Calculated properties

Zr3Te2Se [R32, #155] | DFT-HSE06 | cell volume per atom 22.4 A^3/atom
Co2Sn2Ge [P-3m1, #164] | DFT-HSE06 | cell volume per atom 15.8 A^3/atom
BaBi [P-6m2] | DFT-r2SCAN | cell volume per atom 46.0 A^3/atom
LaInO3 [P63/mmc, #194], under biaxial strain of +2.4% in the (0001) plane | DFT-PBEsol | cell volume per atom 15.8 A^3/atom [experiment: unstrained LaInO3 (Pnma): volume = 13.97 Å³/atom (295 K, diffraction)]
In2Al2NSb3 [R3m, #160] | GAM | cell volume per atom 29.3 A^3/atom
Hg2Zn2Se3Te [Pm, #6] | DFT-r2SCAN (remark: doubtful: two programs disagree under PBEsol) | cell volume per atom 27.4 A^3/atom
Zn3BiClI2 [Pm, #6] | LDA+SOC | cell volume per atom 30.5 A^3/atom
InBiTa2O8 [P-1, #2] | WC | cell volume per atom 12.7 A^3/atom